Calculated properties

orthorhombic Na₃VO₄ (No. 31) was studied in r2SCAN+rVV10, where its volume equals 14 Å³ per atom.
orthorhombic MnNiSi (No. 62) was studied in r2SCAN meta-GGA, where its density equals 6.56 g/cm3, its E_hull (compound itself excluded from the hull) equals -70 meV per atom, its cohesive energy (E_coh) equals 4.71 eV per atom and its total density of states (TDOS) at EF equals 0.24 per eV per atom.
InZr2Te4 (P2/m) was studied in DFT (PBEsol), where its elastic shear modulus equals 18 GPa and its modulus of elasticity equals 44 GPa.
monoclinic Bi₃Te₂S₂ (No. 12) was studied in r2SCAN+rVV10, where its volume equals 32 Å³ per atom.
Within r2SCAN meta-GGA, tetragonal BiTaO₄ (No. 141) is found to have an electronic contribution to the dielectric constant from r2SCAN of 4.62.
monoclinic Y₂ZrO₅ (No. 15) was studied in r2SCAN meta-GGA, where its elastic shear modulus equals 53 GPa and its modulus of elasticity equals 142 GPa.
hexagonal LuYGa₆ (No. 194) was studied in r2SCAN meta-GGA, where its elastic shear modulus equals 51 GPa and its modulus of elasticity equals 126 GPa.
Within r2SCAN meta-GGA, Ti8C5 (R-3m) is found to have a heat of formation of -0.8 eV per atom.
As measured, BaIn2Sb4 (Pnma) has a thermal conductivity of 1.7 W/(m K) (298 K, total, ingot sample, p-type). orthorhombic BaIn₂Sb₄ (No. 62) (temperature: 300) was studied in DFT (PBEsol), where its lattice thermal conductivity κl parallel to c at T = 300 K from Boltzmann transport calculations with the PBEsol functional equals 0.60 W/mK.
Within r2SCAN meta-GGA, the (110) facet of clinopyroxene CaMgSi₂O₆ is found to have a surface energy per unit area of 1.1 J/m2.
Within r2SCAN meta-GGA, Ba6PtAg (P-31c) is found to have a magnetic moment per atom of 0.1 μB/atom.
Within HSE06 hybrid DFT, trigonal Sn₃GeO₈ (No. 154) is found to have a volume of 17 Å³ per atom.
In the lab, CuAlTe2 (I-42d) shows a band gap of 2.06 eV. Within HSE06 hybrid DFT, chalcopyrite CuAlTe₂ is found to have a calculated Eg of 2.2 eV.
Within r2SCAN meta-GGA, monoclinic Y₂O₂Te (No. 15) (temperature: 300) is found to have a max. principal κL (300 K, BTE, r2SCAN) of 6.83 W/mK, an isotropic average of the lattice thermal conductivity tensor at 300 K without isotopic disorder (phonon Boltzmann equation, r2SCAN meta-GGA) of 5.23 W/mK, a Γ_4ph/Γ_total of heat-carrying phonons at 300 K (r2SCAN, BTE) of 7.3 %, a MFP below which phonons contribute 50% of κ_lat at 300 K (r²SCAN, BTE) of 8.7 nm, a r2SCAN phonon thermal conductivity in the a direction at 300 K from Boltzmann transport theory of 2.81 W/mK and a κph(300 K) parallel to b from the Peierls–Boltzmann equation at the r²SCAN level of 6.83 W/mK.
Within r2SCAN+rVV10, rhombohedral Cd₄TeS₃ (No. 160) is found to have a density of 5.14 g/cm3, an E_hull (compound itself excluded from the hull) of 39 meV per atom and a cohesive energy (E_coh) of 2.81 eV per atom.
Within HSE06 hybrid DFT, tetragonal HgZnSi₂As₄ (No. 82) is found to have a calculated Eg of 1.5 eV.
monoclinic Bi₃AsS₃ (No. 11) was studied in r2SCAN+rVV10, where its magnetic moment per atom equals 0.0 μB/atom.
chalcopyrite CdSiP₂ was studied in time-dependent r2SCAN, where its TDDFT principal electron energy-loss peak position equals 17.0 eV.
EuB2S4 (P21/c) was studied in Boltzmann equation in r2SCAN (remark: without scattering by spins), where its anisotropy factor κ_lat(max)/κ_lat(min) at T = 300 K from the BTE with the r2SCAN meta-GGA equals 2.01, its smallest eigenvalue of the κL tensor at 300 K (r2SCAN-BTE) equals 1.46 W/mK and its r2SCAN direction-averaged lattice thermal conductivity κL at 300 K equals 2.1 W/mK.
tetragonal HgZnSn₂Sb₄ (No. 82) was studied in r2SCAN+rVV10, where its elastic shear modulus equals 23 GPa and its modulus of elasticity equals 60 GPa.
trigonal Hf₃MoZn₂ (No. 164) was studied in r2SCAN meta-GGA, where its electrical resistivity of a square nanowire 8 nm wide at 300 K (r2SCAN) equals 67.9 μΩ cm.
tetragonal Mg₅Te₄S (No. 119) was studied in DD-r2SCANH with spin-orbit coupling, where its DD-r2SCANH minimum direct gap minus fundamental gap equals 0.00 eV.
Al23B50 (P-1) was studied in r2SCAN meta-GGA, where its calculated Eg equals 0.0 eV.
Within r2SCAN meta-GGA, C14 TiZn₂ (No. 194) is found to have a mean interband contribution to Im ε between 800 and 2500 nm of 37.2, a ⟨σ_abs⟩/V over the 700–1350 nm band for a small sphere in H₂O of 4.8 μm² per μm³ and a ⟨σ_abs⟩/V over the 400–700 nm band for a small sphere in H₂O of 18.4 μm² per μm³.
orthorhombic Gd₂TiO₅ was studied in r2SCAN+U with independent particles and r2SCAN+U's gap, where its Abbe's number equals 23.3, its spread in the absorption edge across light polarizations equals 0.25 eV, its ion-clamped dielectric constant within the independent-particle approximation (IPA) equals 4.47, its linear absorption coefficient at a wavelength of 589 nm equals 0.00 per μm and its photovoltaic efficiency limit for an absorber thickness of 50 nm equals 0.0 %.
Sc2ZnN (P63/mmc) (wavelength: 633, thickness: 10) was studied in PBEsol, for the best-conducting or the mean polarisation, where its lowest plasmon energy (best-conducting or mean polarization) equals 2.01 eV.
Within r2SCAN meta-GGA, TlPt2Se3 (P-3m1) is found to have a K0 of 32 GPa.
Within r2SCAN meta-GGA, zincblende AlAs is found to have a dh of 0.0 pC/N, a largest shear piezoelectric strain constant of 1.2 pC/N and a largest squared coupling factor of the thickness-shear mode of 0.1 %.
orthorhombic SrCaMgP₂ (No. 36) was studied in r2SCAN meta-GGA, where its electronic contribution to the dielectric constant from r2SCAN equals 7.09.
Experiment gives KY3F10 (Fm-3m) a volume of 13.77 Å³/atom (293 K, diffraction). Within r2SCAN0, cubic KY₃F₁₀ is found to have a volume of 14 Å³ per atom.
Within r2SCAN meta-GGA, cubic Y₆Al₂O (No. 225) is found to have a K0 of 65 GPa.
CdBe3Se4 (R3m) was studied in r2SCAN meta-GGA, where its magnetic moment per atom equals 0.0 μB/atom.